Computed values

| Crystal | Space group | System | Theory | Calculated band gap [eV] | expt. |
|---|---|---|---|---|---|
| C5H5BrClN | Pca21 | at 1 GPa | PBEsol+D3 | 2.6 | - |
| Sr4Ni5Pd3Sn2Ge6 | Fmm2, No. 42 | - | PBEsol | 0.0 | - |
| Cu3Au-type Ni3Sn | - | - | LDA (VWN) | 0.0 | Ni3Sn (P63/mmc): band gap = 0 eV (a metal, no gap) |
| Al4BN4Sb | R3m, No. 160 | - | vdW-DF | 0.0 | - |
| Pd8Te | I4/mmm | +2.25% uniaxial strain along [110] | HSE06 | 0.0 | - |
| 15R-ZnS | R3m | -1.5% uniaxial strain along [0001] | vdW-DF3-opt2 | 1.9 | unstrained ZnS (F-43m): band gap = 3.7 eV (295 K, optical transmission) |
| NiRhF6 | R-3, No. 148 | - | PBEsol+DMFT | 1.1 | - |
| CCl3F3Si | C2/m | at 6 GPa | LDA | 5.8 | - |
| PbSiGe6 | I-4, No. 82 | -2.25% equibiaxial strain in (110), other strain components zero | GFN1-xTB (tight binding) | 0.0 | - |
| TaWS2Se2 | P-3m1, No. 164 | - | HSE03 | 0.0 | - |
| TaCr3S8 | R-3m, No. 166 | magnetic configuration: parallel | HSE06 | 0.0 | - |
| B1 GaN | - | - | HSE06 | 1.9 | GaN (2H, P63mc): band gap = 3.4 eV |
| CaO6Cl2 | C2/c, No. 15 | using the CaO6Br2 cell parameters | DD-r2SCANH | 9.2 | - |
| Zn4SSe3 | Pmn21 | - | HSE06 | 2.6 | - |
| ZrB | Pnma, No. 62 | - | r2SCAN+SOC | 0.0 | ZrB (cubic, Fm-3m): band gap = 0 eV (a metal, no gap) |
| PbGa2Te4 | Cccm, No. 66 | - | HSE06@PBE | 1.2 | - |